DFT results

rhombohedral PdAu in R-3m, gold-site mercury, 1 out of 16
functional: WC
average DOS within approximately ±0.4 eV of the Fermi level: 0.599 states/eV per atom

orthorhombic SrPtIn2 (001) in Cmcm, 4.0 Å slab
functional: PBE
⟨d_NN⟩: 2.875 angstrom
film thickness measured between the outermost atomic centers: 3.147 angstrom
shortest interatomic distance: 2.821 angstrom

orthorhombic VWSi4 (010) in Cmmm, 11.7 Å slab
functional: PBE
remark: doubtful: it includes the strain energy of another functional's geometry
surface formation energy: 2.4 J m⁻²

MnCo3 in Pm-3m
functional: MEAM (force field)
Debye temperature derived from elastic moduli: 435.4 K

trigonal SnGe2SeTe2 in P3m1
functional: MACE-MPA-0 (machine-learned potential)
remark: without LO-TO splitting
highest Γ-point phonon frequency: 183 cm-1

Y2C electride (11-20), 8.9 Å slab
functional: r2SCAN+rVV10
electron work function: 2.9 eV
measured: Y2C (R-3m): work function 2.9 eV (polycrystal, photoelectron spectroscopy)

tetragonal MoGeSi in I4mm, neutral missing silicon atom, cell size N_atoms = 27
functional: PBE
mean outward NN displacement Δr around the defect: -0.002 angstrom
maximum displacement of a host atom from its unrelaxed position: 0.192 angstrom

monoclinic BeAlGaO4 in P2_1/m
functional: PBE
K_0: 150 GPa

HfTaNbC3 in I4mm, (110) surface, 4.5 Å film
functional: rSCAN
average DOS within approximately ±0.2 eV of the Fermi level: 0.368 states/eV per atom

spinel MgIn2O4 in Fd-3m
functional: PBEsol
ν_VRH: 0.316
longitudinal sound velocity v_l (polycrystalline): 6.127 km/s
transverse sound velocity v_t of the polycrystalline aggregate: 3.176 km/s
Debye temperature derived from elastic moduli: 452.2 K

tetragonal InBP2 in P-4m2
functional: PBE
theoretical occupied-unoccupied gap: 0.138 eV

orthorhombic AgCu2Sn (001) in Cmcm, 4.4 Å slab
functional: r²SCAN
surface formation energy: 0.9 J m⁻²

orthorhombic LaNiPt4 in Cmmm
functional: PBEsol
E_form: -0.7 eV per atom

ZrTi3Si8 in Cm, neutral Si vacancy (site 4 of 6), 24-atom cell
functional: r²SCAN
average DOS within approximately ±0.4 eV of the Fermi level: 0.313 states/eV per atom

SnSTe in P3m1
functional: r²SCAN
average DOS within approximately ±0.4 eV of the Fermi level: 0.254 states/eV per atom

cubic ZrTa3C4 in Pm-3m
functional: PBEsol
density ρ: 12.52 g/cc
⟨d_NN⟩: 2.245 angstrom
a: 4.490 angstrom
mean bond length at the Zr site for 6-fold coordination: 2.245 angstrom
mean bond length at the Ta site for 6-fold coordination: 2.245 angstrom

TiAl, slab cut parallel to the (110) plane, film thickness ~8 Å, {100}-oriented with respect to the parent cubic axes, Pt in place of the outermost Al
functional: PBE
magnetization M: 0.3 μB/atom

2H-WSe2 in P6_3/mmc, (0001) biaxial strain, ε_∥ = -0.5%
functional: SCAN
theoretical largest energy gap near the Fermi level: 1.025 eV
theoretical occupied-unoccupied gap: 1.025 eV
measured: unstrained WSe2 (P63/mmc): band gap 1.25 eV (an indirect gap, at an unstated temperature)

α-Ge (110), H-capped slab of thickness 4.0 Å
functional: SCAN
electron affinity: 3.0 eV

orthorhombic BeIBr in Ima2
functional: r2SCAN+D3(BJ)
low-frequency dielectric constant: 4

trigonal ordered In0.5Ga0.5N in P3m1, nitrogen-site carbon (next to 4 Ga), with 25% carbon and +2.4% equibiaxial strain parallel to (0001) in the ordered crystal's frame
functional: PBEsol
a: 3.435 angstrom
c-axis length: 11.05 angstrom
⟨d⟩ from the doped site to its 4 NNs: 2.062 angstrom
volume change per atom: 1.952 %

orthorhombic CoNiB2 in Pmc2_1
functional: PET-OMat-S (machine-learned potential)
isotropic shear modulus μ (Hill approximation): 119.3 GPa
E_VRH: 313.1 GPa

monoclinic Al3GaTeSe3 in Cm
functional: PBE+D3(BJ)
remark: doubtful
conduction-band effective mass: 0.36 mₑ

hexagonal TaMoSe4 in P-6m2, selenium-site arsenic (next to 3 Mo), 1 out of 16
functional: PET-OMat-S (machine-learned potential)
remark: doubtful: it includes the strain energy of another functional's geometry
substitutional energy: 1.3 eV

orthorhombic Cd2Hg2Zn4P4BrCl3 in Fmm2
functional: PET-OMAD-S (machine-learned potential)
transverse sound velocity v_t of the polycrystalline aggregate: 1.692 km/s
Debye temperature derived from elastic moduli: 194.0 K

rhombohedral PbAs2Se2Te2 in R-3m, freestanding sheet, number of layers: 2
functional: LDA
conduction-band effective mass: 0.08 mₑ

A-type Y2O3 (11-20), 3.6 Å slab
functional: RPBE
ionization potential: 4.3 eV

monoclinic Bi2Sb2SeTe5 in Pm, freestanding sheet, 1-layer
functional: r2SCAN+D3(BJ)
remark: doubtful
electron affinity: 4.2 eV

orthorhombic Si2N2O (010) in Cmc2_1, 5.5 Å slab
functional: PET-OMat-S (machine-learned potential)
surface formation energy: 2.0 J m⁻²

VNbCN in P3m1
functional: rev-vdW-DF2
remark: doubtful: it includes the strain energy of another functional's geometry
E_form: -0.9 eV per atom

Si2GeSn in P-4m2, neutral Ge vacancy, 32-atom cell, from the pure elements
functional: PET-MAD-S 1.6 (machine-learned potential)
E_form: 3.4 eV

rhombohedral GeSc2Se2Te2 in R3m, selenium-site chlorine (3-fold site), 1 out of 8
functional: rVV10
average DOS within approximately ±0.4 eV of the Fermi level: 0.310 states/eV per atom